LiNi2Ge2 (P-3m1); r2SCAN; net magnetic moment: 0.00 μB/atom
GdCo2B2C (I4/mmm); r2SCAN; largest atomic moment: 6.91 μB; magnetisation: 0.00 T; size of the spin polarisation at Fermi level: 0.0 %
BaPdSn2Bi (I4mm); r2SCAN; density: 7.99 g/cm³; cohesive energy: 3.62 eV/atom; states at Fermi level: 0.217 per eV per atom
Li2UF6 (P31m); HSE06; largest atomic moment: 1.68 μB; magnetisation: 0.00 T; lead of parallel spins over the best other order: -1 meV per magnetic atom
Rb3(NO2)Br2 (P1), gap: HSE06, wavelength: 589, thickness: 500; r²SCAN+rVV10 with independent particles and HSE06's gap, at 589 nm; refractive index at 589 nm, if that lies below the direct gap: 1.56; birefringence at 589 nm, if that lies below the direct gap: 0.104
β-TeO3; r2SCAN; mean electron effective mass: 0.56 m_e
NaGeCl3 (R3c); r2SCAN; density: 2.53 g/cm³; cohesive energy: 3.13 eV/atom
NbPO5 (P1); r2SCAN; density: 3.39 g/cm³; energy above competing phases: 39 meV/atom; cohesive energy: 6.09 eV/atom
L10 TaIr; r2SCAN; net magnetic moment: 0.00 μB/atom
RhSn (P21/c); r2SCAN; net magnetic moment: 0.00 μB/atom
YMgPb (I4/mmm); anisotropic Eliashberg theory in PBEsol; superconducting temperature by anisotropic Eliashberg theory: 0.0 K
YAlGeO5 (Pbam); r2SCAN; formation energy: -3.02 eV/atom
CuFe2GaTe4 (I-42m); r²SCAN+rVV10; largest atomic moment: 3.23 μB; magnetisation: 0.00 T; lead of parallel spins over the best other order: -186 meV per magnetic atom
NaLi4Sb (P-3m1), no spin; r2SCAN; formation energy: -0.40 eV/atom
MgNH (P4/nmm); r2SCAN; formation energy: -0.71 eV/atom
KNbO3 (R3); DD-r²SCANH with spin-orbit coupling; excess of the least direct gap over the band gap by DD-r2SCANH: 0.23 eV
Cs2BiCl3F2 (Cmcm); HSE06; theoretical band gap: 5.02 eV
CaAgP (P-62m); r2SCAN; formation energy: -0.88 eV/atom
TeSO5 (Cc); G0W0 from r²SCAN (with r²SCAN's spin-orbit coupling added); theoretical least direct gap by G0W0 with spin-orbit coupling: 5.96 eV; theoretical excess of the least direct gap over the band gap by G0W0 with spin-orbit coupling: 0.09 eV
LiW3O9 (P-3m1); r2SCAN; net magnetic moment: 0.00 μB/atom
ZnTe (F-43m); r²SCAN+rVV10; difference 1/ε∞ − 1/ε0 behind the cooling: 0.0307
Cs4CdP2 (R-3m), temperature: 300; r²SCAN+rVV10; lattice thermal conductivity in its best direction at 300 K by the Boltzmann equation in r2SCAN: 0.80 W/(m K); lattice thermal conductivity in its worst direction at 300 K by the Boltzmann equation in r2SCAN: 0.62 W/(m K); ratio of the best direction's lattice thermal conductivity to the worst's at 300 K by the Boltzmann equation in r2SCAN: 1.29; mean lattice thermal conductivity with one isotope of each element at 300 K by the Boltzmann equation in r2SCAN: 0.74 W/(m K); mean width of the phonons, as a share of their frequency, at 300 K by the Boltzmann equation in r2SCAN: 4.1 %; share of the lattice thermal conductivity that is tunnelling between modes at 300 K by the Boltzmann equation in r2SCAN: 11 %
InGa3Te4 (R3m); r2SCAN; mean electron effective mass: 0.24 m_e
beta-BaCu4S3; r2SCAN (remark: without LO-TO splitting); highest zone-center phonon frequency: 309 cm-1
K2Zn2BiP (Pmm2); r²SCAN+rVV10; net magnetic moment: 0.00 μB/atom
Na2Au3Si (R-3m); a learned potential, which relaxed it where DFT didn't; volume, as a learned potential alone relaxes it: 18.29 Å³ per atom; formation energy, as a learned potential alone relaxes it: -0.207 eV per atom; energy above rivals, as a learned potential alone relaxes it: 12 meV per atom
RbHSeO3 (P-1); r2SCAN; volume: 15.7 Å³/atom
Hf3Ru3GeAs2 (P-62m); PBEsol; volume: 15.8 Å³/atom
K2Se3 (Cmc21); HSE06; theoretical band gap: 1.51 eV
Sn2Sb2Te5 (P-3m1), start: r²SCAN; derived from G0W0 from r²SCAN; theoretical mismatch between the G0W0 gap and 0.95 eV: 0.47 eV
Heusler Ru2TiSi; r2SCAN; theoretical band gap: 0.11 eV; vs measured: band gap 0.24 eV (polycrystal)
BaPb2BrF5 (P4/nmm); r2SCAN; theoretical band gap: 3.81 eV